Compound & Symmetry & System & experiment & Theory & Remark & Result \\
\hline
tetragonal intermetallic SrCaBi$_6$ & P4/mmm & $\mathrm{Va_{Ca}}^{×}$ center, 32-atom cell, μ$_i$ = μ$_i$(pure element) & - & MACE-MPA-0 (machine-learned potential) & - & defect formation energy 1.93 eV \\
SrCa2Au & P4mm & (110) surface, 8.0 Å film & - & HSE12s+SOC & - & theoretical bandgap 0.00 eV \\
Ca2SiTe4 & Cmmm & - & - & PBEsol & - & electronic DOS in a window of about ±0.4 eV centered on the Fermi energy 0.316 states/eV per atom; arithmetic mean of the Voigt and Reuss shear moduli 16.62 GPa; modulus of elasticity (Hill average) 42.23 GPa; Voigt-Reuss-Hill Poisson ratio ν$_{VRH}$ 0.271; polycrystalline longitudinal elastic wave velocity v$_l$ 3.451 km/s; polycrystalline shear wave velocity 1.935 km/s \\
hexagonal MoNbS$_2$Se$_2$ & P-6m2 & - & - & rev-vdW-DF2 & - & electronic DOS in a window of about ±0.4 eV centered on the Fermi energy 0.504 states/eV per atom \\
monoclinic ClIK$_2$O$_6$ & Pm & - & - & PBEsol & doubtful: the cell and its end members may not have kept one structure & alloy formation enthalpy from the P21/m parent compounds KO$_3$Cl and KO$_3$I 4.297 meV atom⁻¹ \\
W4O6I5Br3 & P1 & - & - & r2SCAN+rVV10 & - & ρ 6.352 g/cc; average nearest-neighbor distance ⟨d$_{NN}$⟩ 2.226 Å; lattice parameter along the a axis 7.454 Å; unit-cell parameter b 8.394 Å; c-axis length 9.093 Å; avg. NN distance (I) 2.746 Å \\
rhombohedral ClH$_2$La & R-3m & sheet, 2L & - & r2SCAN+D3(BJ) & - & energy of cleavage 0.23 J/m2 \\
rhombohedral intermetallic RhPd$_4$ & R-3m & - & - & PBEsol & - & lowest Γ-point phonon frequency excluding acoustic modes (imaginary reported as negative) 58.99 cm-1 \\
chalcopyrite As$_2$GeZn & - & - & a = 5.672, c = 11.153 Å (chalcopyrite, 298 K) & r2SCAN & - & lattice parameter along the a axis 5.674 Å; c-axis length 11.21 Å \\
orthorhombic CaCu$_2$O$_3$ (calcium copper oxide) & Pmmn & (1 0 0) face, 4.1 Å thick layer & - & SevenNet-0 (machine-learned potential) & - & surface energy per unit area 0.65 J/m2 \\
BaIn3Bi & - & (100) film, about 7 Å thick, with Pb for the outermost In & - & r2SCAN & doubtful & electronic DOS in a window of about ±0.2 eV centered on the Fermi energy 0.555 states/eV per atom \\
orthorhombic BFS & Amm2 & $\mathrm{Li_{i}}^{×}$ center, 24 atoms per supercell & - & r2SCAN+D3(BJ) & doubtful: the moment doesn't fit the electron count, so bands are partly filled on this k-mesh & net magnetic moment of the simulation cell (spin only) 0.594 μ_B; largest local spin magnetic moment μ$_{spin}$ 0.051 μ_B \\
monoclinic Ag$_2$CO$_3$ & P2$_1$/m & $\mathrm{Si_{C}}$ center, 1/6 substitution & - & PBEsol & - & energy of substitution -3.01 eV \\
monoclinic Ta$_2$Mo$_2$C$_3$ (tantalum molybdenum carbide) & C2/m & - & - & r2SCAN+D3(BJ) & - & enthalpy of formation -0.46 eV atom⁻¹ \\
orthorhombic InSb (indium antimonide) & Cmcm & $\mathrm{Ga_{In}}$ center (site 1 of 2), 8.33% Ga substitution & - & PBEsol & doubtful: the k-mesh, or the interpolation on it, may be too coarse & electronic DOS in a window of about ±0.4 eV centered on the Fermi energy 0.365 states/eV per atom \\
triclinic AlGe$_9$Si$_2$ & P1 & intermediate defect pair & - & r2SCAN & doubtful: the reference from which the result counts may be unsound & pairwise interaction energy ΔE$_{int}$ (positive = repulsive) 0.149 eV \\
trigonal AuInSb (gold indium antimonide) & P3m1 & $\mathrm{Va_{In}}^{×}$ center, 27-atom cell, μ$_i$ = μ$_i$(pure element) & - & mBEEF & doubtful: it includes the strain energy of another functional's geometry & defect formation energy 1.18 eV \\
hexagonal TaC (tantalum carbide) & P6$_3$/mmc & - & - & r2SCAN & - & electronic DOS in a window of about ±0.4 eV centered on the Fermi energy 0.354 states/eV per atom \\
orthorhombic intermetallic Cr$_2$Co$_3$Ni$_3$ & Pmmm & $\mathrm{Ag_{Ni}}$ center (next to 6 Co, 4 Cr and 2 Ni), 1/12 substitution & - & r2SCAN+rVV10 & - & electronic DOS in a window of about ±0.4 eV centered on the Fermi energy 1.192 states/eV per atom; spin polarization ratio near the Fermi energy 23.28 %; net magnetic moment of the simulation cell (spin only) 41.25 μ_B; largest local spin magnetic moment μ$_{spin}$ 2.564 μ_B \\
tetragonal intermetallic MgHf$_2$In$_3$ & P4/mmm & - & - & MS1 & - & enthalpy of formation -0.21 eV atom⁻¹ \\
MgV2O4 & R3m & - & MgV2O4 (tetragonally distorted spinel, I-4m2): ordered moment 0.47 μB (for V, neutron diffraction) & r2SCAN & - & electronic DOS in a window of about ±0.4 eV centered on the Fermi energy 0.336 states/eV per atom; spin polarization ratio near the Fermi energy 99.98 %; largest local spin magnetic moment μ$_{spin}$ 1.636 μ_B \\
SrAlSiN3 & P21 & S substituting for N (next to 1 Al and 2 Si), 1 in 24 & - & HSE06 & - & theoretical max. energy gap near E$_F$ 4.208 eV; theoretical electronic gap between occupied and empty levels 0.000 eV \\
tetragonal AlB$_4$N$_5$ & I-4 & $\mathrm{Al_{B}}^{×}$ center, 30 atoms per supercell & - & GW (G0W0 from r2SCAN) & - & theoretical max. energy gap near E$_F$ 5.350 eV; theoretical electronic gap between occupied and empty levels 5.350 eV \\
UAg2Tl2Se4 & C2/m & (010) surface, 8.3 Å film & - & LDA & - & E$_{vac}$ − E$_{CBM}$ 4.36 eV \\